Calculated properties

| Crystal | Space group | Case | Theory | Remark | Theoretical E$_g$ [eV] | lab value |
|---|---|---|---|---|---|---|
| RhIr$_3$O$_8$ | Cmmm | +2% equibiaxial strain in (001) | PBEsol | - | 0.00 | - |
| K$_5$Cd$_2$As$_3$ | I4/mmm | - | LDA | - | 0.00 | - |
| SnHf$_2$MoS$_8$ | P3m1 | under 8 GPa pressure | rVV10 | - | 0.00 | - |
| Bi$_2$NbTe$_3$ | P$\bar{3}$m1 | at the lattice parameters of Bi$_2$SbTe$_3$ | LDA | - | 0.00 | - |
| Hf$_2$SeS | Imm2 | - | r2SCAN | - | 0.00 | - |
| SiGe | I$\bar{4}$m2 | under 2 GPa pressure | LDA+SOC | - | 0.00 | Si0.5Ge0.5 (alloy, amorphous): optical gap = 1.43 eV (film, hydrogenated a-Si,Ge:H, about 50 at.% Ge, magnetron sputtered, Tauc plot) |
| Sn$_2$SeTe | - | sheet | HSE06 | doubtful | 0.97 | - |
| L11 NiCu | - | under 3 GPa pressure | r2SCAN+rVV10 | - | 0.00 | - |
| wurtzite MgO | P63mc | - | HSE06@PBE | - | 5.06 | MgO (Fm-3m): band gap = 7.8 eV |
| HfSiO4 | Cmmm | - | HSE06 | - | 3.60 | HfSiO4 (amorphous): band gap = 6.0 eV |
| Al$_2$AsSb | R3m | [11$\bar{2}$0] axis strained by +3%, remaining dimensions unchanged | PBE0 | - | 1.49 | - |
| HfNbN$_2$ | C2/m | uniaxial strain ∥ [100]: -1.2% | r2SCAN | - | 0.00 | - |
| GaAl$_2$B$_3$N$_6$ | P3m1 | under 4 GPa pressure | LAK | doubtful: so small a gap may close between the k-points | 0.08 | - |
| Na5Cl3I2 | C2/m | +0.5% biaxial strain in the (001) plane | PBE | - | 3.47 | - |
| Sn$_3$Bi$_2$ | P$\bar{3}$m1 | - | RPBE | - | 0.00 | - |
| MgSn$_3$O$_4$ | Cm | - | HSE06@PBE | - | 1.90 | - |